Pd4PtFe5 (Cmmm)
functional: DFT (r2SCAN)
net magnetization: 1.74 μB/atom

C3H5N9 (P-1), +3% biaxial strain in the (001) plane
functional: HSE06+D3
theoretical minimum direct band gap: 4.839 eV
strain energy per atom: 1.570 meV/atom
average in-plane stress (σxx + σyy)/2 (tensile > 0): 0.947 GPa

PdNiSrSi (R3m)
functional: PET-OMat-S (machine-learned potential)
formation energy from the elements: -0.57 eV atom⁻¹

wurtzite-stannite HgCu2GeS4, +1.5% biaxial strain in the (010) plane
functional: DFT (PBEsol)
strain energy per atom: 3.388 meV/atom
average in-plane stress (σxx + σyy)/2 (tensile > 0): 1.883 GPa

VCsCl6 (C2/m)
functional: DFT (PBEsol)
energy per atom referenced to the R-3m structure: -1.07 meV/atom

Tl2MnFCl3 (Immm)
functional: DFT (PBEsol)
remark: not the ground state
theoretical band gap: 0.62 eV

C5H4N2S2 (P2_1/m)
functional: r²SCAN+D3(BJ)-ATM
conduction-band effective mass: 1.46 mₑ

C6H16I2N2Pd (C2/c), at 2 GPa
functional: DFT (LDA)
theoretical band gap: 1.60 eV

CrMgSi4O10 (P4/ncc)
functional: PBEsol+SOC
theoretical band gap: 1.69 eV

Sn3Eu4S2Te5 (Cm)
functional: MACE-MPA-0 (machine-learned potential)
average volume per atom: 32.0 Å^3/atom

Ta2W3Mo2 (R-3m)
functional: PET-MAD-S 1.6 (machine-learned potential)
softest optical mode frequency at q = 0 (negative if unstable): 116.5 cm^-1

AgNb2 (Fmmm)
functional: PET-OMAD-S (machine-learned potential)
remark: without LO-TO splitting
highest Γ-point phonon frequency: 202 cm^-1

C28H30O2S2 (P-1)
functional: rVV10
average volume per atom: 9.2 Å^3/atom
expt.: volume 9.95 Å³/atom (293 K, diffraction)

sodium octafluorotantalate (Na3TaF8) (C2/c), -1% biaxial strain in the (100) plane
functional: hybrid DFT (HSE06)
theoretical minimum direct band gap: 7.181 eV

Sn4Au2Ag (R-3m)
functional: DFT (PBEsol)
bulk modulus: 80 GPa

Zn3MgSe2Te2 (Cmm2)
functional: mBJ
median ħω of optical transitions: 5.882 eV

Al3Cu8CoTi4 (P4/mmm)
functional: PBEsol+DMFT
maximum PM-phase persistent d-shell moment: 0.924 Bohr magnetons
instantaneous d-shell moment (maximum over sites): 1.702 Bohr magnetons
quasiparticle mass enhancement 1/Z: 1.632

tetragonal YNbO4 (I41/a), at 8 GPa
functional: DFT (PBEsol)
theoretical band gap: 3.81 eV
expt.: YNbO4 (monoclinic fergusonite, C2/c) at ambient pressure: band gap 4.56 eV (powder, 300 K, diffuse reflectance)

HfIn2Br2I4 (C2/m), +3% biaxial strain in the (100) plane, other dimensions held
functional: hybrid DFT (HSE06)
theoretical band gap: 2.89 eV

TaV3Pd4 (Pmm2)
functional: DFT (PBEsol)
average volume per atom: 14.4 Å^3/atom

Zn2Pb2SeTe3 (P-4m2)
functional: PBEsol0
theoretical minimum direct band gap: 2.009 eV
median ħω of optical transitions: 4.703 eV

WTl2Br6 (Fm-3m)
functional: PET-OMat-S (machine-learned potential)
remark: without LO-TO splitting
highest Γ-point phonon frequency: 204 cm^-1

Hf2SiGeO8 (I-4m2)
functional: DFT (PBEsol)
average volume per atom: 11.1 Å^3/atom

Sn3STe2 (Cm)
functional: DFT (PBEsol)
remark: without LO-TO splitting
highest Γ-point phonon frequency: 181 cm^-1

monoclinic indium orthoniobate, +1.6% uniaxial strain along [100], other dimensions held
functional: WC
theoretical band gap: 2.99 eV

ZnNaCsS2 (C2/c)
functional: r²SCAN0
theoretical minimum direct band gap: 4.542 eV

IrCr5 (P4/mmm), -1.5% biaxial strain in the (001) plane
functional: DFT (PBEsol)
lattice parameter a: 2.774 Å
lattice parameter c: 8.976 Å
density ρ: 10.87 g/cm³
mean NN distance: 2.430 Å
shortest bond length from Cr to its first coordination sphere: 2.390 Å
longest Cr bond length in the first coordination shell: 2.774 Å

Sr2HgGe (P4/mmm), P4/mmm order with 67% unlike pairs
functional: PBEsol+D3
remark: doubtful: it includes the strain energy of another functional's geometry
formation energy from the elements: -0.60 eV atom⁻¹

cubic titanium(IV) sulfide, +2% biaxial strain in the (110) plane, other dimensions held
functional: DFT (r2SCAN)
strain energy per atom: 5.483 meV/atom
average in-plane stress (σxx + σyy)/2 (tensile > 0): 2.444 GPa

Cd2RaP2 (P-3m1)
functional: DFT (r2SCAN)
lattice parameter a: 4.456 Å
lattice parameter c: 7.800 Å
density ρ: 6.350 g/cm³
mean NN distance: 2.816 Å

Cu3NiCo (Imm2), at 10 GPa
functional: OFR2
net magnetization: 0.39 μB/atom

2H-ScCuO2 (P63/mmc), +1.5% shear strain between [11-20] and [1-100]
functional: MACE-MPA-0 (machine-learned potential)
strain energy per atom: 0.636 meV/atom
tangential stress: 1.038 GPa